{"formula": "Cu2Sb", "sg": "P4/nmm", "xc": "vdW-DF2", "volume per atom [Å³ per atom]": 19, "measured": "volume = 16.28 Å³/atom (diffraction)"}
{"formula": "zircon-type ytterbium orthovanadate", "xc": "PBE+D3", "local spin moment on Yb [μ_B]": 0.84}
{"formula": "rhombohedral bismuth", "sg": "R-3m", "xc": "PBEsol", "bulk elastic modulus [GPa]": 40, "measured": "bulk modulus = 31.5 GPa (I)"}
{"formula": "BaMn2P2", "sg": "I4/mmm", "xc": "r2SCAN0", "volume per atom [Å³ per atom]": 23, "measured": "volume = 21.29 Å³/atom (diffraction)"}
{"formula": "tellurantimony (antimony(III) telluride)", "xc": "BLYP", "remark": "it relaxed far from the starting structure; the highest polar mode's", "TO phonon frequency at Γ [cm-1]": 144}
{"formula": "corundum-type Mg4Ta2O9", "xc": "r2SCAN+D4", "maximum phonon frequency at Γ with the non-analytical term correction [cm-1]": 822}
{"formula": "MgCu2-type HfMo2", "xc": "PBE+D3", "a [angstrom]": 7.505, "measured": "a = 7.55 Å (diffraction)"}
{"formula": "cubic boron phosphide", "xc": "r2SCAN+D4", "maximum phonon frequency at Γ with the non-analytical term correction [cm-1]": 832, "LO(Γ) frequency [cm-1]": 832, "measured": "zone-centre LO phonon = 25 THz, or 834 cm⁻¹"}
{"formula": "AgNbO3 (silver niobium oxide)", "sg": "Pbcm", "xc": "revPBE+D3", "volume per atom [Å³ per atom]": 12, "measured": "volume = 12.15 Å³/atom (292 K, diffraction)"}
{"formula": "GaF3", "sg": "R-3c", "case": "on the r2SCAN structure", "xc": "G0W0@HSE06", "calculated VBM–CBM gap [eV]": 10.8, "measured": "band gap = 9.6 eV (rhombohedral)"}
{"formula": "rhombohedral BFO", "sg": "R3c", "xc": "B3LYP", "volume per atom [Å³ per atom]": 13, "measured": "volume = 12.46 Å³/atom (298 K, diffraction)"}
{"formula": "calcite calcium carbonate", "sg": "R-3c", "xc": "AM05, Reuss's bound, as under hydrostatic pressure", "bulk elastic modulus [GPa]": 72, "measured": "bulk modulus = 67 GPa (powder, synchrotron X-ray diffraction to 1.75 GPa)"}
{"formula": "Yb2Ti2O7 (ytterbium titanate)", "sg": "Fd-3m", "xc": "r2SCAN+rVV10", "binding energy per atom relative to free atoms [eV/atom]": 6.63}
{"formula": "rock-salt calcium selenide", "sg": "Fm-3m", "xc": "r2SCAN+rVV10", "TO phonon frequency at Γ [cm-1]": 186, "measured": "zone-centre TO phonon = 168 cm⁻¹"}
{"formula": "green phase BaTm2CuO5", "xc": "r2SCAN+D3", "volume per atom [Å³ per atom]": 13, "measured": "volume = 13.28 Å³/atom (diffraction)"}
{"formula": "CoSb2O6 (cobalt antimonate)", "sg": "P4_2/mnm", "xc": "MS2", "volume per atom [Å³ per atom]": 11, "measured": "volume = 11.14 Å³/atom (diffraction)"}
{"formula": "CdSb", "sg": "Pbca", "xc": "BLYP", "elastic stiffness c33 [GPa]": 49.8, "elastic stiffness c44 [GPa]": 13.7, "elastic stiffness c66 [GPa]": 15.6}
{"formula": "CuB2O4", "sg": "I-42d", "xc": "r2SCAN+D4", "local spin moment on Cu [μ_B]": 0.70}
{"formula": "yttrium iron garnet (YIG)", "xc": "r2SCANh", "a [angstrom]": 12.345, "measured": "a = 12.376 Å"}
{"formula": "CsB3O5", "sg": "P212121", "xc": "HSE06+D3", "volume per atom [Å³ per atom]": 13, "measured": "volume = 13.49 Å³/atom (diffraction)"}
{"formula": "Lu5Si3", "sg": "P6_3/mcm", "xc": "PET-OMATPES (a learned potential that was trained on r2SCAN), at its own relaxed structure and not DFT's", "enthalpy of formation [eV/atom]": -0.8}
{"formula": "perovskite barium zirconium sulfide", "sg": "Pnma", "case": "structure from r2SCAN with the rVV10 vdW correction", "xc": "evGW0", "calculated E_g^dir [eV]": 2.20, "measured": "band gap = 1.7 eV (distorted perovskite, powder, photoluminescence and diffuse reflectance)"}
{"formula": "B2 TiCo", "sg": "Pm-3m", "xc": "AM05", "volume per atom [Å³ per atom]": 13}
{"formula": "Mn3Al2Si3O12", "sg": "Ia-3d", "xc": "AM05", "bulk elastic modulus [GPa]": 164, "measured": "bulk modulus = 174.2 GPa (spessartine)"}